First-principles data

PBEsol run on Ba2Mn3As2O2 (I-4m2), -3% uniaxial strain along [110], other dimensions held finished: theoretical band gap = 0.00 eV
PBE run on 2H-Au finished: lowest optical phonon at the zone centre (negative if imaginary) = 39.06 cm⁻¹
PET-OMAD-S (machine-learned potential) run on trigonal SnTi3C2Ge2 (P3m1) (remark: without LO-TO splitting) finished: top optical phonon = 712 cm-1
vdW-DF2 run on tetragonal Cu2Sb (P4/nmm) finished: volume = 19.0 Å³/atom; vs experiment: volume 16.28 Å³/atom (diffraction)